L21 TiAu2In: theory against experiment

Lattice constant a. Measurements give 6.527 Å (diffraction). Calculations give 6.56 Å with GGA-PBEsol.

Volume. Measurements give 17.38 Å³/atom (diffraction). Calculations give 17.65 Å³/atom with GGA-PBEsol, 17.12 Å³/atom with LDA, 17.62 Å³/atom with PET-OMAD-S (machine-learned potential), 18.08 Å³/atom with r²SCAN and 18.5 Å³/atom with GGA-PBE.